First-principles data

Calculations on Gd4CH2Se3 [P63/mmc] with PBE yield a computed bandgap energy of 0.3 eV. With HSEsol, we obtain for RaBaCd<sub>4</sub>As<sub>4</sub> [P4/mmm] a computed bandgap energy of 0.4 eV. With r2SCAN, we obtain for Sr3Ga2As4 [C2/c] a computed bandgap energy of 1.1 eV. Calculations on Ba<sub>2</sub>CuMoO<sub>6</sub> [I4/mmm] with HSE06 yield a computed bandgap energy of 3.0 eV. With HSEsol, we obtain for Cu<sub>2</sub>BH<sub>3</sub>S<sub>4</sub> [P1] a computed bandgap energy of 3.3 eV. Calculations on β-Cu<sub>2</sub>HgI<sub>4</sub> [I-42m] with DD-r2SCANH with spin-orbit coupling yield a computed bandgap energy of 1.7 eV. In experiments on Cu2HgI4 (I-42m), the band gap is 1.96 eV (film, optical measurement). With HSE06, we obtain for Ba<sub>3</sub>Lu<sub>4</sub>O<sub>9</sub> [R3] a computed bandgap energy of 5.1 eV. As measured, Ba3Lu4O9 (R3) has a band gap of 5.64 eV (powder, diffuse reflectance). Calculations on TlNiCl<sub>3</sub> [P6<sub>3</sub>/mmc] with HSE06 yield a computed bandgap energy of 4.2 eV. Calculations on NaLiTa2O6 [R3] with r2SCAN yield a computed bandgap energy of 4.0 eV. Calculations on AcSn2Br7 [P21] with HSE06 yield a computed bandgap energy of 3.8 eV. With HSE06, we obtain for Ba<sub>2</sub>YPaO<sub>6</sub> [Fm-3m] a computed bandgap energy of 5.5 eV. Calculations on Na<sub>2</sub>LaAuO<sub>3</sub> [P4/mmm] with r2SCAN+rVV10 yield a computed bandgap energy of 1.5 eV.